compound & space group & system & experiment & theory & remark & result \\
\hline
AsNiZn & F$\bar{4}$3m & aluminum-on-zinc substitution, 1 of 8 replaced & - & GGA-PBEsol & - & density of states within about 0.4 eV of the Fermi level 0.388 states/eV per atom \\
S$_2$Sb$_5$Se$_5$ & C2/m & (100) face, 13.1-Å-thick slab & - & HSE & - & theoretical band gap 0.00 eV \\
Ge$_5$Sn & C222$_1$ & gallium-on-germanium substitution (site 2 of 4), 1 of 20 replaced & - & PBEsol+D3(BJ) & doubtful: it includes the strain energy of another functional's geometry & substitution energy 0.10 eV \\
SrTl2As2 & C2/m & - & - & PET-OMAD-S (machine-learned potential) & - & volume 29.4 Å³ per atom \\
BaGa$_3$Ni & I4mm & (100) face, 11.0-Å-thick slab & - & r²SCAN+rVV10 & - & density of states within about 0.2 eV of the Fermi level 0.655 states/eV per atom \\
AlSe$_2$Y$_4$ & Cmcm & (110) face, 7.6-Å-thick slab & - & WC & - & work function 3.24 eV \\
AlO$_4$W & C2/m & bromine-on-oxygen substitution (site 2 of 3), 1 of 24 replaced & - & DFT-LDA & - & net spin moment of the cell 1 μB; largest spin moment on one atom 0.274 μB \\
Ta4AlC3 & P63/mmc & Cu substituting for Al, 25% Cu & - & r²SCAN+SOC & - & density of states within about 0.4 eV of the Fermi level 0.318 states/eV per atom \\
ordered Hf$_{0.5}$Zr$_{0.5}$NbSn & I4mm & (100) face, 6.0-Å-thick slab & - & r²SCAN & - & work function 4.22 eV \\
Al$_6$CoCu$_3$ & P3m1 & mercury-on-aluminum substitution (site 6 of 6), 1 of 18 replaced & - & r²SCAN & - & lattice constant a 4.109 Å; lattice constant c 9.875 Å; mean distance from the doped site to its 6 nearest neighbours 2.584 Å; change in volume per atom 1.819 % \\
Ag$_2$Au$_6$Zn$_3$ & C2/m & - & - & HSE & - & theoretical band gap 0.00 eV \\
Ga$_2$SSe$_2$ & Cm & (010) face, 7.5-Å-thick slab & - & r²SCAN & - & surface energy 0.37 J/m² \\
CaK$_2$O$_4$Sn & P2/m & neutral potassium-on-calcium antisite, calculated in a cell of 32 atoms & - & HSE & - & theoretical widest gap near the Fermi level 3.115 eV; theoretical gap between filled and empty levels 0.211 eV; net spin moment of the cell 1 μB; largest spin moment on one atom 0.214 μB \\
ordered WSSe$_{0.5}$Te$_{0.5}$ & Cm & atomically thin sheet, 2-layer stack & - & MS-B86bl & - & hole mass (harmonic mean over directions) 2.290 m_e \\
monoclinic BaSbGaS4 & P21/m, no. 11 & - & - & GGA-PBEsol & - & lattice constant a 6.754 Å; lattice constant b 6.667 Å; lattice constant c 8.382 Å \\
ThSe & Pm-3m & (110) surface, 15.3 Å film & - & GGA-PBEsol & - & surface energy 1.17 J/m² \\
CoNi$_2$Pt & P4/mmm & iron-on-nickel substitution, 12.5% Fe-doped & - & GGA-PBEsol & - & lattice constant a 3.613 Å; lattice constant c 3.606 Å; mean distance from the doped site to its 12 nearest neighbours 2.556 Å; change in volume per atom 0.487 % \\
In$_3$PtSn$_2$Y$_3$ & P$\bar{6}$2m & - & - & r²SCAN+D3(BJ)-ATM & - & volume 24.1 Å³ per atom \\
C$_2$Hf$_4$Si & P2$_1$/m & neutral hafnium vacancy (3-fold site), 28 atoms per supercell, pure elements as reference & - & HSE & doubtful: it includes the strain energy of another functional's geometry & formation energy 5.14 eV \\
Au$_2$Cu$_3$Zn$_3$ & Pmmm & neutral gold vacancy, 32 atoms per supercell, pure elements as reference & - & r²SCAN & - & formation energy 1.20 eV \\
ordered Cd$_{0.2}$Hg$_{0.8}$Se$_{0.4}$Te$_{0.6}$ & I$\bar{4}$m2 & - & - & HSE & doubtful: it includes the strain energy of another functional's geometry & formation energy -0.34 eV per atom \\
CuFePd$_3$ & Cmcm & (001) face, 7.7-Å-thick slab & - & HSE & - & magnetic moment 0.85 μB per atom \\
FeGaSc$_4$ & C2/c & (110) face, 12.5-Å-thick slab & - & DFT-LDA & - & work function 3.59 eV \\
Co2AlGe2 & - & (0001) film, about 9 Å thick (on the ordered crystal's own axes), with Ga for the outermost Ge & - & GGA-PBEsol & - & mean distance to the nearest neighbour 2.360 Å; height between the outermost atoms 8.061 Å; distance from a replaced site to the nearest atom of the rest of the film 2.471 Å \\
LaNbO4 & I41/a & Re substituting for Nb, 1 in 8 & LaNbO4 (C2/c): optical gap 4.35 eV (from a fit that allows for excitons, at an unstated temperature, by diffuse reflectance, on a powder) & GGA-PBEsol & - & theoretical widest gap near the Fermi level 2.602 eV; theoretical gap between filled and empty levels 0.532 eV \\
ordered Sn$_{0.125}$Ge$_{0.875}$Se$_{0.125}$Te$_{0.875}$ & P1 & neutral germanium vacancy (site 6 of 7), 32 atoms per supercell, pure elements as reference & - & MACE-MPA-0 (machine-learned potential) & - & formation energy 0.14 eV \\
CuO$_8$Pd$_4$ & R3m & - & - & DFT-LDA & - & density of states within about 0.4 eV of the Fermi level 0.524 states/eV per atom; largest spin moment on one atom 0.004 μB \\
C$_2$Nb$_2$Zr & - & (100)-oriented slab, ~10 Å thick, indexed on the ordered crystal's axes, outermost C replaced by B & - & HISS & - & work function 4.01 eV \\
In$_2$SSn & I$\bar{4}$2d & (110) face, 4.4-Å-thick slab & - & HSE & - & theoretical band gap 1.59 eV \\
AlBN$_2$ & R3m & (11$\bar{2}$0) face, 8.5-Å-thick slab & - & SCAN+rVV10 & - & theoretical band gap 2.92 eV \\
IrSi$_3$Y & I4mm & (100) face, 4.2-Å-thick slab & - & GGA-PBEsol & - & density of states within about 0.2 eV of the Fermi level 0.608 states/eV per atom \\
CoIr$_3$ & Imm2 & (100) face, 4.0-Å-thick slab & - & HSE & - & theoretical band gap 0.00 eV \\